DFT results

TiRh in P2/m was studied in HSE06, where its volume per atom equals 14.6 Å^3/atom. Measurements on TiRh (P4/mmm) find a volume of 14.60 Å³/atom (diffraction).
Within PBEsol, BaCaNi in P2$_1$/m, monoclinic (-2% uniaxial strain along [100]) is found to have a volume per atom of 32.7 Å^3/atom.
Within HSE06, Mg$_3$PtGa$_3$Ge$_2$ in P-62m, hexagonal (remark: without LO-TO splitting) is found to have a highest phonon wavenumber at q = 0 (without LO–TO splitting) of 235 cm⁻¹.
Within SevenNet-0 (machine-learned potential), CaSc$_2$AlO in P4/mmm, tetragonal is found to have an elastic tensor component C$_{44}$ of 44.31 GPa, a Hill-averaged Poisson ratio of 0.280, a longitudinal wave velocity of the polycrystalline aggregate of 6.913 km s⁻¹, a polycrystalline shear wave velocity of 3.822 km s⁻¹ and a θ$_D$ from the mean sound velocity of 478.3 K.
Pb2CdS3 in Immm (+4.5% biaxial strain in the (001) plane) was studied in SG4 (remark: without LO-TO splitting), where its highest phonon wavenumber at q = 0 (without LO–TO splitting) equals 226 cm⁻¹.
Within LDA, RbYS$_2$ in R-3m, rhombohedral (at 0.5 GPa) is found to have a volume per atom of 25.4 Å^3/atom. Experimentally, RbYS2 (R-3m) at ambient pressure has a volume of 26.95 Å³/atom (302 K, diffraction).
Hg$_2$Cd$_4$SeTe$_5$ in P3m1, trigonal was studied in PBEsol, where its bulk elastic modulus equals 43 GPa.
Within HSE06, ZrPtPd2 in Cmcm (remark: doubtful: it includes the strain energy of another functional's geometry) is found to have a heat of formation of -1.08 eV atom⁻¹.
Within GFN1-xTB (tight binding), 3R-NbS$_2$ (remark: doubtful: it relaxed to a cell whose proportions differ from the given one's by over 8%) is found to have a volume per atom of 15.9 Å^3/atom.
HfPbSe$_3$Te in P3m1, trigonal (+2.4% biaxial strain in the (0001) plane) was studied in HSE06+D3(BJ), where its volume per atom equals 26.7 Å^3/atom.
Within r²SCAN, Na2YAgI5Br in P1 (remark: doubtful: the cell and its end members may not have kept one structure) is found to have an energy relative to the composition-weighted average of Na$_2$YAgI$_6$ and Na$_2$YAgBr$_6$ in their R3 forms of -4.041 meV atom⁻¹.
Within PBEsol, Ga$_2$Se$_3$ in I4$_1$md, tetragonal (+2.4% biaxial strain in the (001) plane) is found to have a lowest ω$_{opt}$(Γ) (< 0 if imaginary) of 40.16 cm⁻¹, an average high-frequency dielectric constant of 6.093, a long-wavelength refractive index n$_∞$ averaged over polarisation directions of 2.468 and a birefringence Δn (n$_e$ − n$_o$) of -0.119. Experiment gives unstrained Ga2Se3 (F-43m) a refractive index of 2.7 (Wemple-DiDomenico fit to the index from reflectance below the gap). Experiment gives unstrained Ga2Se3 (phase not stated) an electronic permittivity of 8.9.
Au3AgZn2 in P4/mmm was studied in LDA, where its volume per atom equals 15.4 Å^3/atom.
ZrRh2Au in P4/mmm (on the lattice of ZrRh2Cu) was studied in TM, where its density of states within about 0.2 eV of the Fermi energy equals 0.725 states/eV per atom and its mean magnitude of the group velocity on the Fermi surface equals 3.497 10⁵ m/s.
Within WC, CoCu in Pm-3m, cubic is found to have a magnetic moment of 0.74 μB/atom.
Within r2SCAN+D3(BJ), LiAgCl$_2$ in I-42d, tetragonal is found to have a lowest ω$_{opt}$(Γ) (< 0 if imaginary) of 18.19 cm⁻¹, an average high-frequency dielectric constant of 2.982, a long-wavelength refractive index n$_∞$ averaged over polarisation directions of 1.727 and a birefringence Δn (n$_e$ − n$_o$) of -0.020.